First-principles data

Crystal & Space group & System & Method & Result & expt. \\
\hline
inyoite (CaB3O3(OH)5·4H2O) & - & - & HSEsol & lattice constant a 8.248 Å; lattice constant b 11.937 Å; lattice constant c 10.472 Å; cell angle β 114.33 degrees & - \\
wurtzite beryllium monoxide & P6_3mc, no. 186 & at the r²SCAN equilibrium geometry & PBE0 & calculated least direct gap 10.33 eV & band gap 10.6 eV \\
inverse spinel cupric ferrite & Imma, no. 74 & - & DFT-PBE & energy of formation -1.0 eV per atom & CuFe2O4 (phase not stated): formation enthalpy -230.69 kcal/mol (single crystal, 298 K) \\
omeiite (OsAs2) & Pnnm & - & HSE06, corrected for spin-orbit coupling & calculated least direct gap 1.53 eV & - \\
barium zinc fluoride (BaZnF4) & Cmc2_1, no. 36 & - & vdW-DF2 & elastic constant C33 70.9 GPa; elastic constant C44 17.2 GPa; elastic constant C66 26.0 GPa & - \\
GaMo4S8 & F-43m, no. 216 & - & r²SCANh & spin moment of Mo 0.19 μB & - \\
orthorhombic lanthanum indium oxide & Pnma, no. 62 & - & r²SCAN0 & calculated band gap 5.6 eV & - \\
C14 zirconium dialuminide & P6_3/mmc, no. 194 & - & DFT-HSE06 & lattice constant a 5.278 Å; lattice constant c 8.724 Å & a = 5.282, c = 8.748 Å (Zn2Mg type) \\
Heusler Co2TiSn & - & - & rVV10 & volume 14 Å³ per atom & volume 13.91 Å³/atom (diffraction) \\
TlAsSe2 & P2_1/c, no. 14 & - & r²SCAN+D4 & lattice constant a 6.343 Å; lattice constant b 23.992 Å; lattice constant c 12.508 Å; cell angle β 106.84 degrees & - \\
post-perovskite CaPtO3 & - & - & r²SCAN+rVV10, corrected for spin-orbit coupling & energy of formation -1.9 eV per atom & - \\
CaSnSiO5 & C2/c, no. 15 & - & revPBE+D3 & lattice constant a 6.696 Å; lattice constant b 8.959 Å; lattice constant c 7.172 Å; cell angle β 113.23 degrees & a = 6.668 Å (X-ray diffraction, on the paper's own axes) \\